First-principles data

[GGA-PBEsol] WMoNi2 (P4/mmm): heat of formation = 0.03 eV/atom
[r²SCAN] Ca2Bi2S7 (Imma): heat of formation = -0.79 eV/atom
[WC] Sc6In2ON (P4/mmm) (remark: doubtful: it includes the strain energy of another functional's geometry): heat of formation = -1.42 eV/atom
[GGA-PBEsol] Ag4InSn2Sb (I4/mmm): heat of formation = 0.15 eV/atom
[GAM] TaNb3C2N2 (P3m1): heat of formation = -0.08 eV/atom
[HSE] CsKTl2Pb2 (P4mm) (remark: doubtful: it includes the strain energy of another functional's geometry): heat of formation = -0.16 eV/atom
[SOGGA11] rubidium dichloroiodide (P63/mmc): heat of formation = -1.03 eV/atom; vs expt.: RbICl2 (Pnma): formation enthalpy -491.3 kJ/mol (powder, reaction calorimetry with aqueous silver nitrate)
[HSE] CaCoNi3O8 (R-3m): heat of formation = -1.29 eV/atom
[r2SCAN+rVV10] Hf2Ir2Co2InGa (P-4m2) (remark: doubtful: it includes the strain energy of another functional's geometry): heat of formation = -0.49 eV/atom
[LDA] TiAg8 (I4/mmm): heat of formation = 0.06 eV/atom
[AM05] VRuCoCd (P4mm) (remark: doubtful: it includes the strain energy of another functional's geometry): heat of formation = -0.02 eV/atom
[r²SCAN] Pt7Co (I4/mmm) (remark: not the ground state): heat of formation = -0.07 eV/atom
[TPSS] Ir3Pd5 (Cmmm) (remark: doubtful: it includes the strain energy of another functional's geometry): heat of formation = 0.14 eV/atom
[GGA-PBEsol] MgAl2SnO6 (P-3m1): heat of formation = -2.46 eV/atom
[LDA] Ba3CaCo2O8 (P-3m1) (remark: not the ground state; doubtful: it includes the strain energy of another functional's geometry): heat of formation = -2.38 eV/atom
[r²SCAN] Ba2CoAuN2 (Pmmm) (remark: doubtful): heat of formation = -0.49 eV/atom
[LDA] BaSrRhSi (R3m) (remark: doubtful: it includes the strain energy of another functional's geometry): heat of formation = -0.53 eV/atom
[optB88-vdW] Ni2SnBi (P3m1) (remark: doubtful: it includes the strain energy of another functional's geometry): heat of formation = 0.02 eV/atom
[vdW-DF2] Cd3HgS3Se (P4/mmm): heat of formation = -0.64 eV/atom
[MACE-MPA-0 (machine-learned potential)] SrPdCuZn (R3m): heat of formation = -0.40 eV/atom
[rSCAN] Al6N5As (R3) (remark: doubtful: it includes the strain energy of another functional's geometry): heat of formation = -1.23 eV/atom
[r²SCAN] SrCa2Ga4 (Immm): heat of formation = -0.54 eV/atom
[r²SCAN] La2FeHgO6 (R-3): heat of formation = -2.37 eV/atom
[HSE] Ti2Te3 (R-3) (remark: doubtful: it includes the strain energy of another functional's geometry): heat of formation = -0.83 eV/atom